Computed values

- ordered HgS0.75Te0.25 in Amm2, on the lattice of Cd4S3Te: r2SCAN computed band gap 0.0 eV
- MgPbS2 in C2/m: r²SCAN+rVV10 hole mass (harmonic mean over directions) 0.341 m_e, highest zone-centre vibration of the computed cell 272.8 cm⁻¹
- AlCaLa2 in P4/mmm: r2SCAN density of states within about 0.2 eV of the Fermi level 1.372 states/eV per atom, mean Fermi velocity 2.297 10⁵ m/s, Drude plasma energy (in the basal plane) 2.725 eV, resistivity times mean free path, ρλ (mean over directions) 18.68 10⁻¹⁶ Ω m², resistivity times mean free path, ρλ (in the basal plane) 18.64 10⁻¹⁶ Ω m², resistivity times mean free path, ρλ (along c) 18.78 10⁻¹⁶ Ω m²
- A15 AuV3, -2.4% biaxial strain in the (001) plane: OFR2 (remark: doubtful: the average over energy may be far from the value at the Fermi level itself, and can even change the other way) density of states within about 0.2 eV of the Fermi level 1.653 states/eV per atom
- In5N3Sb2 in R-3m, on the lattice of In5N3As2: HSE06 density of states within about 0.2 eV of the Fermi level 0.217 states/eV per atom
- Hf2PdSi2 in Immm, at 1.5 GPa: HSE06 (remark: without LO-TO splitting) highest zone-center phonon frequency 465 cm-1
- AlTiGe in P-62m, on the lattice of ScAlGe: rSCAN density of states within about 0.2 eV of the Fermi level 0.522 states/eV per atom, spin polarisation near the Fermi level 7.89 %, largest spin moment on one atom 0.605 μB
- TiHf3CN3 in P4/mmm: r2SCAN density 11.66 g/cm³, mean distance to the nearest neighbour 2.211 Å, lattice constant a 3.166 Å, lattice constant c 9.060 Å, mean distance from the Ti site to its 6 nearest neighbours 2.249 Å
- Pd3PtSr2 in R-3m, -1.6% biaxial strain in the (10-10) plane: PBEsol density of states within about 0.2 eV of the Fermi level 0.543 states/eV per atom, energy relative to the unstrained cell 5.599 meV/atom, mean in-plane stress, positive in tension -2.961 GPa
- moissanite-6H (SiC), +2.4% biaxial strain in the (0001) plane, other dimensions held: G0W0+BSE refractive index at 589 nm with excitons 2.644; vs observed: unstrained SiC (α, 6H, P63mc): refractive index = 2.67
- Fr2KSbH2F4 in I4/mmm: PBEsol mean electron effective mass 0.69 m_e
- SnCaNa2STe3 in Cm, +2% biaxial strain in the (100) plane: r2SCAN (remark: doubtful: two programs disagree under PBEsol) lattice constant a 9.119 Å, strain normal to the (100) plane -2.023 %
- TeO2 in P212121: PBEsol bulk modulus 25 GPa; vs observed: TeO2 (tetragonal, P41212): bulk modulus = 47.35 GPa (298 K, adiabatic, Hill average from single-crystal constants, ultrasonic pulse)
- Zn2BeSe2Te in P3m1: rMS-RPBEl volume 23 Å³/atom
- RuCaSr2S6 in I4/m: HSE06 computed smallest direct gap 1.728 eV, hole mass (harmonic mean over directions) 1.225 m_e
- ordered K0.5Rb0.5MgAs in P4mm: PBEsol formation energy -0.7 eV/atom
- Sr3OTe2 in P-3m1: HSE06 computed band gap 2.1 eV
- Tl3BiSe4 in I4/mmm: PBEsol+D3(BJ) computed band gap 0.0 eV
- HfSiO4 in I41/a, on the lattice of TiSiO4: PBEsol computed band gap 5.2 eV; vs observed: unstrained HfSiO4 (amorphous): band gap = 6.0 eV
- SnInSb in P3m1: LAK formation energy 0.0 eV/atom
- CuSeO3 in P-1, at 8 GPa: r²SCAN+D3(BJ) (remark: not the ground state) net magnetic moment 0.2 μB/atom; vs observed: CuSeO3 (Pnma) at ambient pressure: saturation moment per atom = 0.16 μB (powder, SQUID magnetometry in 1 T)
- GaAgIrTi in F-43m: PBEsol formation energy -0.4 eV/atom
- ordered InPSTe0.5Se2.5 in P1: r2SCAN formation energy -0.4 eV/atom
- ordered Cs2Sr2As0.5P0.5Bi in I4mm: r²SCAN+D3(BJ)+SOC formation energy -0.9 eV/atom
- ZrAg3KSe4 in P-43m, -0.8% uniaxial strain along [110]: LDA volume 28 Å³/atom
- MgZr3 in Cmcm: GAM volume 23 Å³/atom
- Al2CuNaO4 in R-3m, 1 + 1 superlattice: HSE06 computed band gap 3.3 eV
- Ta5Mo3 in P4/mmm: EAM (force field) lowest optical phonon at the zone centre (negative if imaginary) 58.78 cm⁻¹
- Ag3B in P6322: PET-OMAD-S (machine-learned potential) (remark: doubtful: it relaxed to a cell whose proportions differ from the given one's by over 8%) volume 15 Å³/atom
- AlSc2N3 in I4/mmm, +0.75% uniaxial strain along [001]: HSE06 mean transverse strain -0.194 %
- ordered MgTe0.25Se0.75 in Pm-3m, +2% biaxial strain in the (111) plane: HISS lowest optical phonon at the zone centre (negative if imaginary) 56.08 cm⁻¹
- ordered Hg0.5Zn0.5Se0.5Te0.5 in Cc: PBEsol shear modulus (Hill average) 19.27 GPa, Young's modulus (Hill average) 51.34 GPa, Poisson's ratio (Hill average) 0.332, longitudinal speed of sound in a polycrystal 3.309 km/s, transverse speed of sound in a polycrystal 1.659 km/s, elastic Debye temperature 182.4 K